{"compound": "GaB3N2As2", "space_group": "R3m, #160", "method": "rev-vdW-DF2", "formation energy [eV per atom]": -0.13}
{"compound": "WMoN2", "space_group": "P-3m1, #164", "method": "PET-OMat-S (machine-learned potential)", "formation energy [eV per atom]": -0.38}
{"compound": "NiGeSTe", "space_group": "R3m, #160", "method": "PBE", "remark": "doubtful: it includes the strain energy of another functional's geometry", "formation energy [eV per atom]": -0.03}
{"compound": "AlWCO", "space_group": "P3m1, #156", "method": "WC", "remark": "doubtful: it includes the strain energy of another functional's geometry", "formation energy [eV per atom]": -0.69}
{"compound": "TlScZr2O6", "space_group": "Amm2, #38", "method": "PBEsol", "formation energy [eV per atom]": -2.82}
{"compound": "magnesium zirconium trioxide", "space_group": "Pnma, #62", "method": "PBE", "remark": "doubtful: it includes the strain energy of another functional's geometry", "formation energy [eV per atom]": -3.05}
{"compound": "GaAlSb2", "space_group": "Pmc21", "method": "PET-OMAD-S (machine-learned potential)", "formation energy [eV per atom]": -0.11}
{"compound": "LiPt2Sn", "space_group": "Fm-3m, #225", "method": "PBEsol", "formation energy [eV per atom]": -0.58}
{"compound": "ScAl3O6", "space_group": "R-3", "method": "r2SCAN+rVV10", "remark": "doubtful: it includes the strain energy of another functional's geometry", "formation energy [eV per atom]": -3.49}
{"compound": "CaAl2ZrO6", "space_group": "R32", "method": "SevenNet-0+D3(BJ) (machine-learned potential)", "formation energy [eV per atom]": -3.18}
{"compound": "MoSiC2", "space_group": "P3m1, #156", "system": "P3m1 order with 12% unlike pairs", "method": "revPBE", "remark": "doubtful: it includes the strain energy of another functional's geometry", "formation energy [eV per atom]": 0.12}
{"compound": "FePdB2", "space_group": "Pmc21, #26", "method": "PBE", "formation energy [eV per atom]": -0.12}
{"compound": "Ba2CuTeO6", "space_group": "I4/mmm, #139", "method": "LDA", "remark": "doubtful: it includes the strain energy of another functional's geometry", "formation energy [eV per atom]": -2.17}
{"compound": "LiAlBr4", "space_group": "P-4m2", "method": "PET-OMat-S+D3(BJ) (machine-learned potential)", "formation energy [eV per atom]": -1.23}
{"compound": "LiNbO3-type magnesium metasilicate", "method": "SevenNet-0 (machine-learned potential)", "formation energy [eV per atom]": -2.62, "experimental value": "MgSiO3 (enstatite, Pbca): formation enthalpy = -1549 kJ/mol (298 K)"}
{"compound": "NaPdGa8", "space_group": "C2/m", "method": "LDA", "remark": "doubtful: it includes the strain energy of another functional's geometry", "formation energy [eV per atom]": -0.13}
{"compound": "ZrVC2", "space_group": "P4/mmm, #123", "method": "PW91", "formation energy [eV per atom]": -0.52}
{"compound": "Zr2Si4CGe5", "space_group": "P3m1, #156", "method": "PBEsol", "formation energy [eV per atom]": 0.27}
{"compound": "C16 Zr2Ni", "space_group": "I4/mcm", "method": "LDA", "remark": "doubtful: it includes the strain energy of another functional's geometry", "formation energy [eV per atom]": -0.35, "experimental value": "formation enthalpy = -93.61 kJ/mol (298 K, direct synthesis calorimetry)"}
{"compound": "In3P2As", "space_group": "P3m1", "method": "PBE", "formation energy [eV per atom]": -0.24}
{"compound": "TaZrCu", "space_group": "I4mm, #107", "method": "PBEsol", "formation energy [eV per atom]": 0.03}
{"compound": "L10 AuCu", "space_group": "P4/mmm", "method": "PBE", "formation energy [eV per atom]": -0.06, "experimental value": "formation enthalpy = -18 kJ/mol (at 320 K, by liquid tin solution calorimetry)"}
{"compound": "VNbO4", "space_group": "Pc", "method": "PBEsol", "formation energy [eV per atom]": -2.61}
{"compound": "Fe2NiAs2O8", "space_group": "P21/c, #14", "method": "PBE+U", "formation energy [eV per atom]": -1.66}